Within SevenNet-0 (machine-learned potential), tetragonal RhNi3CuAl5 (No. 99) (remark: without LO-TO splitting) is found to have a highest zone-center phonon frequency of 335 cm-1.
Within PET-MAD-S 1.6 (machine-learned potential), trigonal Cd6SeTe5 (No. 164) (remark: without LO-TO splitting) is found to have a highest zone-center phonon frequency of 132 cm-1.
orthorhombic NiSi (No. 62) (under uniaxial strain of +2.4% in the [001] direction, other dimensions fixed) was studied in CHGNet 0.3.0 (machine-learned potential) (remark: doubtful: it relaxed to a cell whose proportions differ from the given one's by over 8%; without LO-TO splitting), where its highest zone-center phonon frequency equals 276 cm-1. In the lab, NiSi (Pnma) shows a highest zone-centre phonon of 398 cm⁻¹ (film, Raman scattering at room temperature).
monoclinic ordered InP0.875Sb0.125 (No. 8) was studied in PET-OMat-S (machine-learned potential) (remark: without LO-TO splitting), where its highest zone-center phonon frequency equals 311 cm-1.
trigonal ordered CdS0.75Te0.25 (No. 156) was studied in r2SCAN (remark: without LO-TO splitting), where its highest zone-center phonon frequency equals 291 cm-1.
Within LDA, Cs2LiYF6 (Fm-3m) (remark: without LO-TO splitting) is found to have a highest zone-center phonon frequency of 467 cm-1.
rhombohedral BaFe2SnO6 (No. 155) was studied in rigid-ion Morse (force field) (remark: without LO-TO splitting), where its highest zone-center phonon frequency equals 819 cm-1.
Within PBE+D3(BJ), tetradymite-type Sb2SeTe2 (-1.5% uniaxial deformation along [11-20]) (remark: without LO-TO splitting) is found to have a highest zone-center phonon frequency of 182 cm-1. Experiment gives unstrained Sb2SeTe2 (rhombohedral tetradymite-type, R-3m) a highest zone-centre phonon of 168 cm⁻¹ (300 K, polarised micro-Raman).
orthorhombic ordered W0.5Mo0.5 (No. 65) (-4.5% isotropic strain within the (001) plane) was studied in EAM (force field) (remark: without LO-TO splitting), where its highest zone-center phonon frequency equals 268 cm-1.
orthorhombic TiSiO4 (No. 30) was studied in rigid-ion Morse (force field) (remark: doubtful: it relaxed to a cell whose proportions differ from the given one's by over 8%; without LO-TO splitting), where its highest zone-center phonon frequency equals 955 cm-1.
hexagonal MoIr9 (No. 187) was studied in GFN1-xTB (tight binding) (remark: without LO-TO splitting), where its highest zone-center phonon frequency equals 195 cm-1.
tetragonal AlTaO4 (No. 119) (-2% isotropic strain within the (001) plane) was studied in PBE (remark: without LO-TO splitting), where its highest zone-center phonon frequency equals 766 cm-1.
Cu2ZnO4 (I41/amd) was studied in MACE-MPA-0 (machine-learned potential) (remark: without LO-TO splitting), where its highest zone-center phonon frequency equals 615 cm-1.
Within PBE, zinc-blende CdTe (F-43m) (-0.5% uniaxial strain along [111]) (remark: without LO-TO splitting) is found to have a highest zone-center phonon frequency of 131 cm-1. Measurements on unstrained CdTe (F-43m) find a highest zone-centre phonon of 141 cm⁻¹ (Raman scattering).
Within PBEsol, MgCd2ZnS4 (Pm) (-1.2% biaxial strain in the (001) plane) (remark: without LO-TO splitting) is found to have a highest zone-center phonon frequency of 340 cm-1.
cubic GeCoSi (No. 216) was studied in PBEsol (remark: without LO-TO splitting), where its highest zone-center phonon frequency equals 298 cm-1.